DFT results

Task: estimate the DFT (PBE) result for GaAlNAs [Pmm2].
Answer: lattice parameter a 3.523 Å, length of lattice vector b 3.677 Å and cell parameter along the c axis 5.121 Å

Q: What does DFT (PBEsol) give for a (100) film of AgCuIn4 (about 10 Å thick)?
A: The lattice parameter a is 5.347 Å, the length of lattice vector b is 6.773 Å, the mean nearest-neighbour distance is 2.720 Å and the thickness d from the bottommost to the topmost atom is 8.711 Å.

Q: What does DFT (PBE) give for a substitutional Al impurity at the Si site (next to 2 Pd, 4 Pt and 2 Si) in Pt3PdGeSi3 [Pm] (8.33% Al-doped)?
A: The lattice parameter a is 5.691 Å, the length of lattice vector b is 3.619 Å, the cell parameter along the c axis is 6.098 Å, the doped-site bond distance d_avg, averaged over the 8 nearest neighbours is 2.648 Å and the lattice volume change on a per-atom basis is 0.154 %.

Q: What does r2SCAN meta-GGA give for Zn substituting for Cu in CaCuP [P63/mmc] (1 in 8)?
A: The lattice parameter a is 4.000 Å, the cell parameter along the c axis is 8.042 Å, the doped-site bond distance d_avg, averaged over the 3 nearest neighbours is 2.341 Å and the lattice volume change on a per-atom basis is 1.098 %.

Q: What does DFT (PBE) give for CuAu-type NaBi?
A: The lattice parameter a is 3.443 Å and the cell parameter along the c axis is 4.912 Å.
Experimentally, it has a = 3.46, c = 4.8 Å (powder).

Task: estimate the DFT (PBEsol) result for a substitutional K impurity at the Rb site in RbLuF4 [R-3m] (1 out of 4).
Answer: lattice parameter a 3.887 Å, cell parameter along the c axis 21.47 Å, doped-site bond distance d_avg, averaged over the 6 nearest neighbours 2.631 Å and lattice volume change on a per-atom basis -1.506 %

Q: What does r2SCAN meta-GGA give for a substitutional Pb impurity at the Ti site in NiAs-type titanium monosulfide (1 out of 18)?
A: The lattice parameter a is 3.325 Å, the cell parameter along the c axis is 6.489 Å, the doped-site bond distance d_avg, averaged over the 6 nearest neighbours is 2.735 Å and the lattice volume change on a per-atom basis is 4.782 %.

Task: estimate the DFT (PBEsol) result for SrPb [Cmcm].
Answer: lattice parameter a 5.038 Å, length of lattice vector b 12.19 Å, cell parameter along the c axis 4.612 Å, mass density 6.913 g/cm^3, mean nearest-neighbour distance 3.262 Å and shortest nearest-neighbor distance 3.092 Å
When it is measured, a = 5.018, b = 12.23, c = 4.648 Å (diffraction, on the paper's own axes).